NaNbO3 (Amm2) by HSE06@PBE -> theoretical minimum direct band gap 4.820 eV [lab value: NaNbO3 (Pbcm): smallest direct gap = 4.45 eV (295 K, spectroscopic ellipsometry)]
Ge9SnSi2 (Cm) by HSE -> theoretical minimum direct band gap 0.398 eV
TiBa2O4 (I4/mmm), keeping the Ba2HfO4 lattice by HSE -> theoretical minimum direct band gap 3.320 eV
ordered Ge0.25Si0.75O2 (C2/m) by r2SCAN+D3(BJ) -> me* 0.43 m_e
ordered Zr0.6Hf0.4S2 (I4/mmm), under 1.5 GPa pressure by GGA-PBE -> electronic DOS in a window of about ±0.4 eV centered on the Fermi energy 0.212 states/eV per atom
ScLiO2 (R-3m) by LAK (remark: doubtful) -> harmonic average of the effective mass of holes over crystal directions 1.574 m_e
hcp Co (P63/mmc), -4.5% biaxial strain in the (0001) plane by GGA-PBE -> unit cell dimension a 2.376 Å, lattice parameter c 4.138 Å, density ρ 9.674 g/cm3, mean nearest-neighbour (NN) spacing 2.376 Å, minimum distance from Co to its nearest neighbors 2.376 Å, maximum first-shell Co–neighbour separation r_max 2.482 Å [lab value: unstrained Co (hexagonal, P63/mmc): a = 2.51 Å, density = 8.86 g/cm³ (single crystal, 298 K)]
AgLaOS (P4/nmm) by MS2 -> theoretical bandgap energy 1.59 eV
CoCl2, two-dimensional structure, uniaxial strain εxx = +1.5%, x ∥ shortest lattice vector by GGA-PBEsol -> theoretical bandgap energy 0.00 eV
GeSSe (P1) by DFT-LDA -> density ρ 4.310 g/cm3, mean nearest-neighbour (NN) spacing 2.270 Å, unit cell dimension a 6.112 Å, unit-cell edge length b 6.113 Å, lattice parameter c 7.730 Å [lab value: GeSSe (β): density = 3.6 g/cm³ (phase obtained by shock compression)]
RuRh2Co3 (P3m1) by DFT-LDA -> electronic DOS in a window of about ±0.2 eV centered on the Fermi energy 1.177 states/eV per atom, degree of spin polarisation around EF -7.94 %, maximum spin magnetic moment on a single atom 1.686 μB
VHfS4 (P-3m1), (0001) plane strained biaxially by +2%, remaining dimensions unchanged by PBE+D3(BJ) (remark: doubtful) -> strain-induced change in total energy 7.736 meV per atom